First-principles data

The (100) surface of MnP-type WP (Pnma) (8.5 Å film) was studied in vdW-DF-C09, where its density of states within about 0.2 eV of the Fermi energy equals 0.537 states/eV per atom.
L11 CoPt (R-3m) was studied in LDA, where its density of states within about 0.2 eV of the Fermi energy equals 1.078 states/eV per atom, its ⟨vF⟩ equals 3.891 10⁵ m/s, its spin polarisation near the Fermi level equals -62.51 % and its maximum site-projected spin moment equals 1.784 μB. Measurements on CoPt (P4/mmm) find an ordered moment of 1.7 μB (powder, for Co, neutron diffraction).
The (110) surface of tetra-auricupride (AuCu) (slab thickness = 4.0 Å) was studied in PBE, where its density of states within about 0.2 eV of the Fermi energy equals 0.269 states/eV per atom.
Within r²SCAN, a 2D slab of 2H-niobium disulfide (2 layers thick) is found to have a density of states within about 0.2 eV of the Fermi energy of 0.902 states/eV per atom.
ZrTi2N3 (Immm) was studied in LDA, where its density of states within about 0.2 eV of the Fermi energy equals 0.418 states/eV per atom.
Within PBEsol, the (100) surface of Nb2AlN3 (C2/m) (slab thickness = 14.0 Å) is found to have a density of states within about 0.2 eV of the Fermi energy of 0.349 states/eV per atom.
Within PBE, α-iron is found to have a density of states within about 0.2 eV of the Fermi energy of 0.928 states/eV per atom, a ⟨vF⟩ of 4.182 10⁵ m/s, a spin polarisation near the Fermi level of 46.35 % and a maximum site-projected spin moment of 2.140 μB. In experiments on it, the ordered moment is 2.2 μB (for Fe, neutron scattering).
Within r²SCAN, TaSi3C4 (P3m1) is found to have a density of states within about 0.2 eV of the Fermi energy of 0.276 states/eV per atom.
Within PBEsol, the (010) surface of CoNiGeSi (Pmc21) (slab thickness = 5.8 Å) is found to have a density of states within about 0.2 eV of the Fermi energy of 0.502 states/eV per atom.
Within PBE+SOC, the (001) surface of rock-salt YS (Fm-3m) (11.1 Å film) is found to have a density of states within about 0.2 eV of the Fermi energy of 0.519 states/eV per atom.
Within PW91, the (110) surface of AuSn3 (P4/mmm) (slab thickness = 8.4 Å) is found to have a density of states within about 0.2 eV of the Fermi energy of 0.689 states/eV per atom.
Within PBE+D4, GaAl2 (C2/c) is found to have a density of states within about 0.2 eV of the Fermi energy of 0.382 states/eV per atom.
The (0001) surface of Cu3Sn (P63/mmc) (slab thickness = 4.3 Å) was studied in PBE, where its density of states within about 0.2 eV of the Fermi energy equals 0.487 states/eV per atom.
Within LDA, IrPtSi2 (P21/m) is found to have a density of states within about 0.2 eV of the Fermi energy of 0.133 states/eV per atom.
rutile-type tungsten dioxide was studied in PBE, where its density of states within about 0.2 eV of the Fermi energy equals 0.302 states/eV per atom.
Within PBE, the (11-20) surface of LaTiAl4 (P6/mmm) (slab thickness = 4.5 Å) (remark: doubtful) is found to have a density of states within about 0.2 eV of the Fermi energy of 0.745 states/eV per atom.
Within LDA, rock-salt zirconium nitride (Fm-3m) is found to have a density of states within about 0.2 eV of the Fermi energy of 0.329 states/eV per atom and a ⟨vF⟩ of 10.40 10⁵ m/s.
A (110) film of TiFe (about 12 Å thick, with Cr for the outermost Fe) was studied in AM05, where its density of states within about 0.2 eV of the Fermi energy equals 0.802 states/eV per atom.
The (010) surface of RhPtO4 (Cmmm) (12.8 Å film) was studied in PBEsol, where its density of states within about 0.2 eV of the Fermi energy equals 0.604 states/eV per atom.
The (110) surface of L10 MnGa (P4/mmm) (slab thickness = 7.7 Å) was studied in PBE, where its density of states within about 0.2 eV of the Fermi energy equals 0.839 states/eV per atom, its spin polarisation near the Fermi level equals 0.13 % and its maximum site-projected spin moment equals 2.990 μB.
The (100) surface of rutile vanadium dioxide (P42/mnm) (slab thickness = 6.8 Å) was studied in r²SCAN, where its density of states within about 0.2 eV of the Fermi energy equals 0.347 states/eV per atom, its spin polarisation near the Fermi level equals 100 % and its maximum site-projected spin moment equals 1.222 μB.
The (100) surface of D023 hafnium trialuminide (I4/mmm) (slab thickness = 8.0 Å) was studied in PBE, where its density of states within about 0.2 eV of the Fermi energy equals 0.527 states/eV per atom.
The (11-20) surface of Y2C electride (R-3m) (5.4 Å film) was studied in LDA, where its density of states within about 0.2 eV of the Fermi energy equals 1.211 states/eV per atom.
Within BLYP, the (010) surface of NbW (Cmmm) (6.8 Å film) is found to have a density of states within about 0.2 eV of the Fermi energy of 1.073 states/eV per atom.